{"compound": "PtCoNi2", "space_group": "R3m", "method": "PET-OMat-S (machine-learned potential)", "mean atomic volume [Å³/atom]": 12.3}
{"compound": "Sc6InN7", "space_group": "Immm", "method": "DFT-LDA", "cell parameter a [angstrom]": 3.162, "b lattice parameter [angstrom]": 4.462, "cell length c [angstrom]": 22.06, "crystallographic density Dx [g/cm3]": 5.149, "average nearest-neighbor distance ⟨dNN⟩ [angstrom]": 2.206, "shortest center-to-vertex distance in the N coordination polyhedron [angstrom]": 2.178}
{"compound": "BaSrCo2F8", "space_group": "P21/m", "method": "PBE+U", "largest single-site spin moment (m_max) [μ_B]": 2.780}
{"compound": "Al2SeS", "system": "two-dimensional crystal, keeping the Ga2SeS lattice", "method": "DFT (r2SCAN)", "ionization potential [eV]": 6.15}
{"compound": "Na3LiI4", "space_group": "P-43m", "method": "DFT (PBEsol)", "modulus of rigidity (Hill average) [GPa]": 1.84, "VRH Young's modulus [GPa]": 5.27, "C11 [GPa]": 13.77, "C12 [GPa]": 11.73, "C44 [GPa]": 2.74}
{"compound": "Fe2SeTe", "space_group": "P4mm", "system": "-1.2% isotropic strain within the (001) plane", "method": "rev-vdW-DF2", "out-of-plane strain normal to (001) [%]": 1.182}
{"compound": "SrInCrF6", "space_group": "P-31c", "method": "PBE+U", "cell parameter a [angstrom]": 6.077, "cell length c [angstrom]": 9.705}
{"compound": "ScBi2GaO6", "space_group": "R3", "system": "uniaxial strain ∥ [0001]: -1%", "method": "DFT (PBE)", "calculated direct gap Eg,dir [eV]": 3.041}
{"compound": "W2SSe3", "space_group": "P3m1", "method": "PBE+D3(BJ)", "crystallographic density Dx [g/cm3]": 9.171, "average nearest-neighbor distance ⟨dNN⟩ [angstrom]": 2.494, "cell parameter a [angstrom]": 3.247, "cell length c [angstrom]": 12.62, "average nearest-neighbor distance at the 6-coordinate W site [angstrom]": 2.504}
{"compound": "CdZnSeTe", "space_group": "Pmm2", "system": "-2.4% biaxial strain in the (100) plane", "method": "Stillinger-Weber (force field)", "strain energy [meV per atom]": 9.342, "direction-averaged in-plane stress σip (positive for tension) [GPa]": -2.291}
{"compound": "CaSnCl4", "space_group": "P4/nmm", "system": "under 3 GPa", "method": "HSE06@PBE", "calculated direct gap Eg,dir [eV]": 4.075}
{"compound": "BP (boron phosphide)", "space_group": "P63/mmc", "method": "rVV10", "mean atomic volume [Å³/atom]": 16.5, "measured": "BP (F-43m): volume = 11.68 Å³/atom (diffraction)"}